Calculated properties

r²SCAN predicts that Sr$_{2}$Ni$_{3}$CuSi$_{2}$ [P3m1, trigonal] has an unscreened plasma energy of the conduction electrons of 5.19 eV, a minimum unscreened ħω_p over polarizations of 0.78 eV, a lowest plasmon frequency of 12.54 eV, a LSPR quality factor −ε′/ε″ (λ = 633 nm) of 0.27, a solar absorptance of an opaque sample of 41 % and a daylight transmittance of a 10 nm film of 41 %.

r2SCAN+rVV10 gives PdTe2 [P-3m1] an unscreened plasma energy of the conduction electrons of 5.64 eV, a minimum unscreened ħω_p over polarizations of 5.29 eV, a lowest plasmon frequency of 18.69 eV, a LSPR quality factor −ε′/ε″ (λ = 633 nm) of 1.1, a solar absorptance of an opaque sample of 25 % and a daylight transmittance of a 10 nm film of 21 %. In the lab, it shows a plasma energy of 4.5 eV (in the basal plane, 10 K, infrared reflectivity).

r²SCAN gives Hf [P6$_{3}$/mmc, hexagonal] an unscreened plasma energy of the conduction electrons of 4.40 eV, a minimum unscreened ħω_p over polarizations of 4.34 eV, a lowest plasmon frequency of 17.00 eV, a LSPR quality factor −ε′/ε″ (λ = 633 nm) of 0.06, a solar absorptance of an opaque sample of 41 % and a daylight transmittance of a 10 nm film of 28 %.

r²SCAN gives Sc$_{2}$FeNiC [P4/mmm, tetragonal] an unscreened plasma energy of the conduction electrons of 3.50 eV, a minimum unscreened ħω_p over polarizations of 2.80 eV, a lowest plasmon frequency of 8.85 eV, a solar absorptance of an opaque sample of 47 %, a daylight transmittance of a 10 nm film of 29 % and a spectral extent of optical hyperbolicity of 0.00 eV.